Within r2SCAN+rVV10, In3Ga3AlBN8 (space group Cm) (remark: doubtful: it includes the strain energy of another functional's geometry) is found to have a formation energy of -0.43 eV per atom.

epsilon-InSe (space group P-6m2) was studied in PBE+D3(BJ), where its calculated band gap equals 0.28 eV. Experimentally, it has a band gap of 1.31 eV (4 K, near-band-edge photoluminescence peak).

Within DFT (PBEsol), an O dopant on a C site (next to 6 Ta) in TaNbCN (space group P3m1) (substituted fraction x = 1/8) is found to have a substitution energy of -1.28 eV.

The (1 0 0) surface of BaCdSbF (space group P4/nmm) (9.3-Å-thick slab) was studied in r2SCAN+D3(BJ) (remark: doubtful: it includes the strain energy of another functional's geometry), where its surface energy equals 0.68 J/m².